| crystal | space group | theory | result | experiment |
|---|---|---|---|---|
| Li2MnPO3N | Pmn2_1 | r2SCAN+rVV10 | maximum local magnetic moment 3.95 Bohr magnetons; spontaneous magnetization 0.00 T; energy by which FM order is favored over the best competing order -12 meV per magnetic atom | - |
| Tl2PdPtF6 | Fm-3m | DFT-PBE | maximum local magnetic moment 0.56 Bohr magnetons; spontaneous magnetization 0.00 T; Fermi-level spin polarization magnitude 80 % | - |
| Mn2FeO3 | C2/c | r2SCAN+U | maximum local magnetic moment 4.25 Bohr magnetons; spontaneous magnetization 0.00 T; energy by which FM order is favored over the best competing order -62 meV per magnetic atom | - |
| manganese(III) oxide | Pbcn | r2SCAN+rVV10 | maximum local magnetic moment 3.17 Bohr magnetons; spontaneous magnetization 0.00 T; energy by which FM order is favored over the best competing order -47.7 meV per magnetic atom | Mn2O3 (Pbca): ordered moment = 4.2 μB (for Mn, 2 K, neutron powder diffraction) |
| Li2Mn3CuP3 | P4/nmm | DFT (r2SCAN) | maximum local magnetic moment 3.79 Bohr magnetons; spontaneous magnetization 0.00 T; Fermi-level spin polarization magnitude 0.0 %; energy by which FM order is favored over the best competing order -497 meV per magnetic atom | - |
| NaMnO2 | Pmmn | hybrid DFT (HSE06) | maximum local magnetic moment 3.28 Bohr magnetons; spontaneous magnetization 0.00 T; energy by which FM order is favored over the best competing order -76 meV per magnetic atom | NaMnO2 (C2/m): ordered moment = 2.92 μB (for Mn, neutron powder diffraction) |
| Ba2Cu3O4Br2 | P4/mmm | r2SCAN+rVV10 | maximum local magnetic moment 0.63 Bohr magnetons; Fermi-level spin polarization magnitude 51 % | - |
| CaLa2Co6 | I4_1/amd | DFT-PBE | maximum local magnetic moment 1.18 Bohr magnetons; spontaneous magnetization 0.43 T; Fermi-level spin polarization magnitude 60 %; energy by which FM order is favored over the best competing order 27 meV per magnetic atom | - |
| KMn2O3 | Cmc2_1 | r2SCAN+U | maximum local magnetic moment 3.67 Bohr magnetons; spontaneous magnetization 1.15 T; Fermi-level spin polarization magnitude 100 %; energy by which FM order is favored over the best competing order 7 meV per magnetic atom | - |
| MgNi2Cl6 | Fdd2 | DFT-PBE | maximum local magnetic moment 1.48 Bohr magnetons; spontaneous magnetization 0.00 T; energy by which FM order is favored over the best competing order -2 meV per magnetic atom | - |
| FeNiB2 | Pmc2_1 | DFT (r2SCAN) | maximum local magnetic moment 1.96 Bohr magnetons; spontaneous magnetization 0.00 T; Fermi-level spin polarization magnitude 0.0 %; energy by which FM order is favored over the best competing order -38.3 meV per magnetic atom | - |
| YFe2O4 | P2/m | r2SCAN+U | maximum local magnetic moment 3.86 Bohr magnetons; spontaneous magnetization 0.00 T; energy by which FM order is favored over the best competing order -65 meV per magnetic atom | - |
| RbCrCl3 | P3_121 | r2SCAN+U | maximum local magnetic moment 3.49 Bohr magnetons; spontaneous magnetization 0.37 T; energy by which FM order is favored over the best competing order 65 meV per magnetic atom | - |
| MnV2O5 | Cc | PBE+U | maximum local magnetic moment 4.02 Bohr magnetons; spontaneous magnetization 0.00 T; energy by which FM order is favored over the best competing order -1 meV per magnetic atom | - |
| Mn2CuAl | P4/nmm | r2SCAN+rVV10 | maximum local magnetic moment 3.69 Bohr magnetons; spontaneous magnetization 0.15 T; Fermi-level spin polarization magnitude 37 %; energy by which FM order is favored over the best competing order -89 meV per magnetic atom | - |
| Mn2Co5P | P4/mmm | DFT (r2SCAN) | maximum local magnetic moment 3.33 Bohr magnetons; spontaneous magnetization 1.95 T; Fermi-level spin polarization magnitude 10 %; energy by which FM order is favored over the best competing order 141 meV per magnetic atom | - |